PBE+D3(BJ) gives SSeZn2 (P3m1) ((0001) plane strained biaxially by -0.5%) a calculated smallest direct gap of 1.674 eV.

HSEsol gives Na2TiMoO6 (R3) (+3% biaxial strain in the (0001) plane, other dimensions held) a calculated smallest direct gap of 3.379 eV.

GW (G0W0 from PBE) predicts that tetragonal SrTiO3 (I4/mcm) has a calculated smallest direct gap of 3.479 eV. Experiment gives it a band gap of 3.26 eV (perovskite, single crystal, 3 K, optical absorption).

PBE0@PBE gives O10SbTa3 (Pm) a calculated smallest direct gap of 3.902 eV.

PW91 gives AgCl (Fm-3m) (fixed AgBr cell) a calculated smallest direct gap of 2.550 eV. In experiments on unstrained AgCl (Fm-3m), the smallest direct gap is 5.1 eV (roughly, at an unstated temperature, from the absorption edge).

HSE06@PBE gives a 2D sheet of GaInSe2 a calculated smallest direct gap of 2.564 eV.

HSE06@PBE predicts that CaO6PbZr2 (P4/mmm) has a calculated smallest direct gap of 4.328 eV.

HSE06 gives CaO6Ta2 (Fm-3m) a calculated smallest direct gap of 3.464 eV.

HSE06 gives AgNaSe (P4/nmm) ((001) plane strained biaxially by +1.5%) a calculated smallest direct gap of 1.053 eV.

PBE0@PBE gives Al2O3STl2 (R-3m) (fixed Cs2Al2SO3 cell) a calculated smallest direct gap of 3.616 eV.

TASK gives Cl2KNa (P-3m1) a calculated smallest direct gap of 8.530 eV.

GW (G0W0 from PBE) gives SSe2TeZn4 (P3m1) ((0001) plane strained biaxially by +0.8%) a calculated smallest direct gap of 1.230 eV.

PBE+U gives Cd5MgO6 (P31m) a calculated smallest direct gap of 0.262 eV.

HSE06@PBE gives InGaAl2O6 (R3) (-1% uniaxial strain along [0001]) a calculated smallest direct gap of 5.185 eV.

GW (G0W0 from PBEsol) gives AlInP2 (P-4m2) a calculated smallest direct gap of 2.451 eV. In the lab, In0.5Al0.5P (zincblende random alloy, F-43m) shows a smallest direct gap of 2.6 eV (film, low-temperature optical absorption).

LDA gives InN4Sc2Y (P4/mmm) (remark: doubtful: the gap is so narrow that the bands may be crossed or inverted) a calculated smallest direct gap of 0.122 eV.